DFT results

crystal & symmetry & system & method & remark & result & measured \\
\hline
In2Ga2P3Sb & Amm2 & - & MACE-MPA-0 (machine-learned potential) & - & formation enthalpy -0.22 eV atom⁻¹ & - \\
sulphotsumoite (Bi3Te2S) & - & - & PBE+D3(BJ) & - & a 4.316 angstrom; unit-cell parameter c 23.27 angstrom; crystallographic density D_x 8.087 g/cm³; ⟨d_NN⟩ 2.992 angstrom & a = 4.316, c = 23.43 Å (sulphotsumoite), density = 8.13 g/cm³ (sulphotsumoite, calculated from cell, X-ray) \\
ordered W0.25Mo0.75S2 & - & two-dimensional structure, +4.5% uniaxial strain along a shortest lattice vector & HSE06@PBE & - & IP 5.95 eV & - \\
TiSi2C3 & I-4m2, tetragonal & +2% biaxial strain in the (001) plane & LDA (VWN) & - & calculated E_g (direct) 0.821 eV & - \\
GaN & - & on the lattice of AlN & GW (G0W0@PBE) & - & calculated E_g (direct) 3.479 eV & unstrained GaN (P63mc): band gap = 3.34 eV \\
Bi2Sb4Se6Te3 & - & sheet, -1.2% biaxial strain in its plane & PBE & - & CBM depth below vacuum 4.67 eV & - \\
MnCoNi2 & Pmmm, orthorhombic & +0.5% uniaxial strain along [100] & PBEsol & - & total magnetic moment per atom 0.00 μB per atom & - \\
GeSi2N4 & R3m, rhombohedral & at 5 GPa & HSE06@PBE & - & calculated E_g (direct) 4.132 eV & - \\
CrCoAs2 & Pmc21, orthorhombic & - & MACE-MPA-0 (machine-learned potential) & - & volume per atom 14.3 Å³/atom & - \\
TaVO5 & Pmn21 & - & PBE & - & volume per atom 13.3 Å³/atom & TaVO5 (Pnma): volume = 16.19 Å³/atom (diffraction) \\
InAl2P3 & Pmm2, orthorhombic & - & GW (G0W0@PBEsol) & - & calculated E_g (direct) 2.146 eV & - \\
Hf5ZrN6 & P2/m, monoclinic & +2% biaxial strain in the (001) plane & r2SCAN & - & a 5.655 angstrom; unit-cell edge length b 3.260 angstrom; unit-cell parameter c 7.720 angstrom; crystallographic density D_x 12.46 g/cm³; ⟨d_NN⟩ 2.260 angstrom; smallest first-neighbour distance of zirconium 2.327 angstrom & - \\
Sr2MnAs2O9 & C2/c, monoclinic & - & PBE+U & - & calculated E_g sampled on the k-grid (possibly larger than the full-zone gap, set to 0 when less than 0.1 eV) 0.19 eV & - \\
MnFe2Ni3 & P4/mmm, tetragonal & -0.5% biaxial strain in the (001) plane & MACE-MPA-0 (machine-learned potential) & - & energy difference ΔE with respect to the unstrained lattice 0.315 meV atom⁻¹; direction-averaged in-plane stress σ_ip (positive for tension) -0.889 GPa & - \\
PbSb2Nb2O9 & I4/mmm, tetragonal & - & MACE-MPA-0+D3(BJ) (machine-learned potential) & - & volume per atom 13.4 Å³/atom & - \\
delafossite AuAlO2 & R-3m, rhombohedral & - & SevenNet-l3i5 (machine-learned potential) & - & volume per atom 11.2 Å³/atom & - \\
NiIr & Pm-3m & at 1.5 GPa & PBEsol & - & a 2.897 angstrom; crystallographic density D_x 17.14 g/cm³; ⟨d_NN⟩ 2.508 angstrom & - \\
Ga2Al3As5 & I-4m2 & at 6 GPa & PBE & - & volume per atom 21.9 Å³/atom & - \\
AgNiSb & Pna21 & - & PBE & - & volume per atom 18.4 Å³/atom & - \\
Ca2TiGeAs4 & I-4, tetragonal & - & PBEsol & - & volume per atom 24.4 Å³/atom & - \\
Ba2ScTaO6 & P4/mmm, tetragonal & - & MACE-MPA-0 (machine-learned potential) & without LO-TO splitting & highest-frequency Γ mode without LO–TO splitting 732 cm^-1 & - \\
Bi2RuScO6 & R3, rhombohedral & - & PBEsol & - & DOS near E_F (about ±0.2 eV) 0.428 states/eV per atom; DOS spin polarization near E_F -90.79 %; largest local magnetic moment (spin contribution) 0.736 μ_B & - \\
TiTaRu2 & Fm-3m, cubic & at 6 GPa & PBE & doubtful & DOS near E_F (about ±0.2 eV) 0.829 states/eV per atom & - \\
Ti2PtAg & P4/mmm, tetragonal & - & RPBE & - & formation enthalpy -0.38 eV atom⁻¹ & - \\